First-principles data

intermetallic MnRu2Al3 (space group P4/mmm) by WC -> density of states N(E) averaged over approximately EF ± 0.2 eV 0.620 states/eV per atom, spin polarization near EF -23.21 %, highest spin magnetic moment among all atomic sites 2.315 Bohr magnetons, magnetocrystalline anisotropy energy (MAE, easy axis positive) -0.057 meV/atom, Ku -0.686 MJ/m³, mL (most magnetic element) 0.058 Bohr magnetons
lead tin oxide (Pb2SnO4) (space group I4/mmm), at 12 GPa by evGW0@PBEsol -> calculated bandgap 2.69 eV
Ca5MgTe5S (space group Cm) by WC -> calculated minimum direct band gap 2.013 eV
C4H6I2N2Zn (space group Cmcm) by r2SCAN+D3(BJ) -> longest H–neighbour distance in the first coordination sphere 1.091 Å
stannite-type Cu2HgSnSe4, +2% biaxial strain in the (001) plane by r²SCAN -> atomic volume 25.0 Å3/atom; vs expt.: unstrained Cu2HgSnSe4 (I-42m): volume 24.25 Å³/atom (diffraction)
intermetallic Pd5ZnAl2 (space group Cmmm) by r²SCAN -> theoretical density 9.460 g/cc, mean nearest-neighbor separation 2.618 Å, lattice constant a 7.182 Å, unit cell dimension b 8.033 Å, c-axis lattice parameter 3.964 Å, average of the 12 shortest interatomic distances from the Pd site 2.736 Å
FeNi2Au (space group R-3m), +1.5% biaxial strain in the (0001) plane by GGA-PBEsol -> density of states N(E) averaged over approximately EF ± 0.2 eV 0.958 states/eV per atom, mean Fermi velocity ⟨vF⟩ 3.437 10⁵ m/s, spin polarization near EF -65.35 %, highest spin magnetic moment among all atomic sites 2.750 Bohr magnetons, E_strain 4.741 meV/atom, ⟨σ∥⟩ (tension positive) 3.871 GPa
Ga5P2AsSb2 (space group I-4m2) by r²SCAN -> elastic constant C13 47.75 GPa, elastic constant C33 110.6 GPa, elastic constant C44 51.02 GPa, νH 0.241, Vickers hardness predicted by an empirical model 6.450 GPa, vL (polycrystal) 4.980 km/s
V4WCr3N4 (space group Amm2) by HSE -> ΔHf -0.51 eV atom⁻¹
MnFe5Ni2 (space group P4/mmm) by MEAM (force field) -> atomic volume 11.7 Å3/atom
palladium selenide (PdSe2) (space group C2/c) by optB88-vdW -> calculated bandgap 0.00 eV; vs expt.: PdSe2 (orthorhombic, Pbca): band gap 0.4 eV (polycrystal, thermal gap, p-type)
intermetallic Zr3Pd5 (space group P4/mmm) by PET-OMAD-S (machine-learned potential) -> ΔHf -0.75 eV atom⁻¹
wurtzite MgTe (space group P63mc) by RPA@r2SCAN -> ΔHf -1.11 eV atom⁻¹; vs expt.: formation enthalpy -209.3 kJ/mol (wurtzite, 298 K)
YAg (space group Cmcm) by PBEsol+SOC -> density of states N(E) averaged over approximately EF ± 0.2 eV 0.905 states/eV per atom, mean Fermi velocity ⟨vF⟩ 3.074 10⁵ m/s
intermetallic Ni4CoAl5 (space group P4/mmm) by r²SCAN -> theoretical density 6.125 g/cc, mean nearest-neighbor separation 2.468 Å, lattice constant a 2.844 Å, c-axis lattice parameter 14.36 Å, average of the 12 shortest interatomic distances from the Co site 2.587 Å
BaSrLaNbO6 (space group Cm) by HSE -> ΔHf -3.17 eV atom⁻¹
MoSi2-type Ti2Pd (space group I4/mmm) by HSE -> density of states N(E) averaged over approximately EF ± 0.2 eV 0.449 states/eV per atom, mean Fermi velocity ⟨vF⟩ 5.878 10⁵ m/s
intermetallic CaFe5 (space group P6/mmm) by LDA (VWN) -> net magnetization 1.85 μ_B/atom
lutetium scandium cobalt oxide (Lu4Sc2CoO12) (space group P1) by GGA-PBEsol -> density of states N(E) averaged over approximately EF ± 0.4 eV 0.550 states/eV per atom, spin polarization near EF -45.38 %, highest spin magnetic moment among all atomic sites 1.450 Bohr magnetons
intermetallic Fe2Co3Pt2Ni (space group I-4m2) by GGA-PBEsol -> lattice constant a 3.644 Å, c-axis lattice parameter 14.38 Å, theoretical density 12.82 g/cc, mean nearest-neighbor separation 2.543 Å
potassium silver platinum fluoride (KAgPtF6) (space group P312), +2% biaxial strain in the (0001) plane, other dimensions held by OFR2 -> calculated minimum direct band gap 2.266 eV
V2Nb2CN (space group P3m1) by RPA@r2SCAN -> ΔHf -0.67 eV atom⁻¹
potassium titanium chloride (KTiCl3) (space group P63/mmc) by SCAN -> density of states N(E) averaged over approximately EF ± 0.2 eV 0.392 states/eV per atom, spin polarization near EF 85.35 %, highest spin magnetic moment among all atomic sites 0.954 Bohr magnetons
Zr4Se5S3 (space group Pm) by rVV10 -> atomic volume 25.4 Å3/atom